DFT results

Compound  Symmetry  System  Functional  Remark  Cell volume per atom [Å3/atom]  measured
BaSrZr2O6  Amm2  -  GGA-PBE  -  14.8  -
MgCu2S2  P-4m2  -  GGA-PBE  -  17.7  -
simple cubic tin  -  starting from the Pm-3m structure  GFN1-xTB (tight binding)  -  24.4  Sn (I41/amd): volume 27.06 Å³/atom (298 K, diffraction)
Ta5Hf3C8  R-3m  -  MACE-MPA-0 (machine-learned potential)  -  11.6  -
SnSSe  C2  atomic ordering with I212121 symmetry  PBE+D3  doubtful: it relaxed to a cell whose proportions differ from the given one's by over 8%  29.6  -
manganese sulfide  R-3m  +3% biaxial strain parallel to (10-10)  GGA-PBEsol  -  16.5  unstrained MnS (F-43m): volume 21.95 Å³/atom (diffraction)
HfTaMoC3  P-3m1  under uniaxial strain of -0.75% in the [11-20] direction  r²SCAN  -  11.2  -
TiNbGe2  Amm2  +1.5% biaxial strain parallel to (100)  GGA-PBE  -  17.1  -
MgZn2O3  Cmc2_1  Cmc21 chemical order, 44% hetero-pairs  SevenNet-l3i5+D3(BJ) (machine-learned potential)  -  12.1  -
Sn4SSe3  Pm  -  r2SCAN+rVV10  -  26.4  -
TiZr2SiO8  Cmm2  -  GGA-PBE  -  11.1  -
wurtzite AlN  P63mc  -  WC  -  10.5  volume 10.43 Å³/atom (diffraction)
VNbN2  P3m1  -  GGA-PBEsol  -  11.6  -
CdHg5Te6  C2  +1% biaxial strain in the (001) plane  GGA-PBE  -  34.1  -
MnHfO3  R3c  -  GGA-PBEsol  not the ground state  11.8  -
TiIr3O8  Cmmm  under uniaxial strain of -2% in the [001] direction  GGA-PBEsol  -  10.6  -